DFT-PBEsol predicts that trigonal Ga4In2As5Sb (P3m1) (-1% uniaxial strain along [11-20]) has a volume of 25.5 Å³ per atom.
PW91 predicts that monoclinic Zr2HfO6 (C2) (-2% uniaxial strain along [001]) has a mean electron mass of 0.65 electron masses.
RPBE gives trigonal yttrium trifluoride (YF3) (P-3m1) a volume of 15.3 Å³ per atom. When YF3 (Pnma) is measured, the volume is 11.95 Å³/atom (diffraction).
PW91 gives trigonal AlGa2As3 (P3m1) a volume of 23.8 Å³ per atom.
PBE+U predicts that orthorhombic CoTlLa4O8 (Cmmm) has a lattice constant a of 5.941 Å, a lattice constant b of 12.68 Å and a lattice constant c of 5.892 Å.
DFT (LDA) predicts that orthorhombic Sn2GePb (Pmm2) has a density of states within about 0.2 eV of the Fermi level of 0.151 states/eV per atom and a mean Fermi velocity of 6.130 10⁵ m/s.
DFT-PBE predicts that trigonal CuAg2Ge (P3m1) (at 5 GPa) has a density of states within about 0.2 eV of the Fermi level of 0.325 states/eV per atom.
DFT-PBEsol predicts that Na2In2GeS6 (Cc) (-0.8% uniaxial strain along [001]) has a volume of 25.1 Å³ per atom. When unstrained Na2In2GeS6 (Cc) is measured, the volume is 25.07 Å³/atom (293 K, diffraction).
PBE+D2 gives trigonal In8Te3Se3S2 (P3m1) (+2.4% uniaxial strain along [1-100]) (remark: doubtful: the gap is so narrow that the bands may be crossed or inverted) a computed band gap of 0.08 eV.
r²SCAN+rVV10 gives InB3N2As2 (P3m1) a density of 5.317 g/cm³, a mean distance to the nearest neighbour of 1.973 Å, a lattice constant a of 3.192 Å, a lattice constant c of 11.51 Å and a mean distance from the In site to its 3 nearest neighbours of 2.070 Å.
PET-MAD-S 1.6+D3(BJ) (machine-learned potential) gives tetragonal tantalum mononitride (TaN) (I4_1md) an elastic constant C44 of 232.6 GPa, a Poisson's ratio (Hill average) of 0.161, a longitudinal speed of sound in a polycrystal of 6.316 km/s, a transverse speed of sound in a polycrystal of 4.013 km/s and an elastic Debye temperature of 597.7 K.
MACE-MPA-0 (machine-learned potential) gives NbTaCSi (R3m) a volume of 14.3 Å³ per atom.
DFT-r2SCAN gives monoclinic CoIn2Na3O6 (C2/m) a volume of 11.4 Å³ per atom.
MACE-MPA-0+D3(BJ) (machine-learned potential) gives trigonal BiSbCl3I3 (P3) a shear modulus (Hill average) of 3.88 GPa, a Young's modulus (Hill average) of 9.89 GPa, an elastic constant C11 of 19.82 GPa, an elastic constant C12 of 4.89 GPa, an elastic constant C13 of 5.36 GPa and an elastic constant C33 of 6.25 GPa.
DFT (LDA) gives CaMg2Sb2 (P-3m1) (+0.75% biaxial strain in the (0001) plane) a volume of 27.3 Å³ per atom. Measurements on unstrained CaMg2Sb2 (P-3m1) find a volume of 28.51 Å³/atom (diffraction).
DFT-PBEsol predicts that rutile titania (P4_2/mnm) (+1.2% biaxial strain in the (001) plane) has a mean electronic relative permittivity of 7.891 and a long-wavelength refractive index (mean over directions) of 2.809. In the lab, unstrained TiO2 (rutile, P42/mnm) shows an electronic permittivity of 7 (single crystal, direction not clearly stated) and a refractive index of 2.584 (at 618 nm).
DFT-r2SCAN gives hexagonal BiTi (P6_3/mmc) a lowest optical phonon at the zone centre (negative if imaginary) of 101.1 cm⁻¹.
TPSS predicts that hexagonal niobium arsenide (NbAs) (P6_3/mmc) has a density of states within about 0.2 eV of the Fermi level of 0.375 states/eV per atom and a mean Fermi velocity of 2.983 10⁵ m/s.
optB88-vdW gives tetragonal Sn3CuO4 (P4mm) (+1% biaxial strain in the (001) plane) a computed band gap of 0.00 eV.
PET-OMat-S (machine-learned potential) predicts that hexagonal Nb5C6 (P6_3/mcm) has a lowest optical phonon at the zone centre (negative if imaginary) of 118.5 cm⁻¹.
DFT-r2SCAN predicts that YScN2 (C2/m) has a computed smallest direct gap of 1.081 eV.
rSCAN predicts that a sheet of GaTeCl has an electron affinity of 4.24 eV.
revTPSS predicts that monoclinic lithium metaborate (LiBO2) (P2_1/c) (-2.25% uniaxial strain along [001]) has a mean electron mass of 0.61 electron masses.
revPBE+D3(BJ) predicts that CaMgSeTe (R3m) has a bulk modulus of 53 GPa.